* CdO4Rh2 [Fd-3m, no. 227], (111) facet, terminated by half a plane of Rh, with Cd beneath: r²SCAN work function Φ 3.58 eV
* Zr5Sb3P [P63/mcm], (10-11) surface, ending in ZrSb over ZrSb and Zr: r²SCAN work function Φ 3.78 eV
* BaRh2Si9 [C2/c, no. 15], (010) facet, terminated by half a plane of Si, with Ba beneath: r²SCAN work function Φ 4.61 eV
* Ir2RhY4 [R-3m, no. 166], (10-11) facet, Y-terminated, with Ir, Y and Rh beneath: r²SCAN work function Φ 2.77 eV
* tantalum metal (Ta) [P-421m, no. 113], (100) facet, Ta-terminated, with 2 Ta beneath: r²SCAN work function Φ 3.92 eV [experimental value: Ta (Im-3m): work function = 4.1 eV (single crystal, (100) face, value recommended in a review of measurements)]
* Ag7F12Zn [R-3, no. 148], (10-11) facet, F-terminated, with F and AgF beneath: r²SCAN work function Φ 6.84 eV
* B2Ir3Lu [P6/mmm, no. 191], (10-10) facet, B-terminated, with 2 Ir beneath: r²SCAN work function Φ 5.32 eV
* YMg11Pd [C2/m], (010) surface, ending in half a plane of Mg over 2 Mg and 2 Mg: r²SCAN work function Φ 3.44 eV